DFT results

PET-OMat-S (machine-learned potential) run on FePt3 [#123] (remark: not the ground state) finished: formation enthalpy = -0.17 eV per atom [experiment: FePt3 (Pm-3m): formation enthalpy = -82.78 kJ/mol (high-temperature direct synthesis calorimetry)]
vdW-DF-C09 run on RuPt2Ni2Ga5 [P4mm], at 4 GPa finished: DOS within ~0.2 eV of EF = 0.423 states/eV per atom
HSE06 run on BaCu2Ga5 [#71] finished: volume per atom = 19.1 Å3/atom
optB88-vdW run on BaSrPCl [#160] finished: volume per atom = 32.4 Å3/atom
r²SCAN+rVV10 run on NbMnRuGa [#216], -4.5% (001) biaxial strain finished: magnetic moment = 0.74 Bohr magnetons per atom
HSE06 run on CdHgZn2S4 [C2] finished: calculated bandgap energy = 2.09 eV
HSE06 run on MnFe8Pt2Pd [#38], +4.5% [001]/[010] shear strain (remark: not the ground state) finished: calculated bandgap energy = 0.00 eV
WC run on monoclinic aluminum niobate finished: calculated bandgap energy = 3.57 eV
rev-vdW-DF2 run on HfTiSSe3 [#6] finished: volume per atom = 22.5 Å3/atom
rMS-RPBEl run on Pb4Zn3S7 [R3m] (remark: doubtful: it includes the strain energy of another functional's geometry) finished: formation enthalpy = -0.31 eV per atom
LDA run on RuSn2 [#140] finished: DOS within ~0.2 eV of EF = 0.673 states/eV per atom
DD-r²SCANH run on C4Cl3CoO4Si [R3] finished: calculated bandgap energy = 7.45 eV